Calculated properties

Within r2SCAN+rVV10, PtSi2As2 [Cc] is found to have an atomic volume of 18.2 A^3/atom. Within r2SCAN, tetragonal BiAsO4 [I4_1/amd] is found to have an atomic volume of 14.2 A^3/atom. Experiment gives BiAsO4 (P21/c) a volume of 13.35 Å³/atom (diffraction). monoclinic MgBe3SiC3 [P2_1/m] was studied in r2SCAN, where its atomic volume equals 8.5 A^3/atom. monoclinic lithium mercury palladium oxide (Li2HgPd2O4) [C2/m] was studied in r2SCAN, where its atomic volume equals 12.7 A^3/atom. Within PBE, CsPt2S3 [R-3m] is found to have an atomic volume of 26.9 A^3/atom. trigonal cadmium zinc manganese sulfide (CdZn2MnS4) [P3m1] was studied in r2SCAN, where its atomic volume equals 21.5 A^3/atom. Within r2SCAN+D4, triclinic (SO2)(SOF2) [P1] is found to have an atomic volume of 17.2 A^3/atom. Within r2SCAN+rVV10, monoclinic SrGeO2(OH)2 [Cc] is found to have an atomic volume of 11.4 A^3/atom.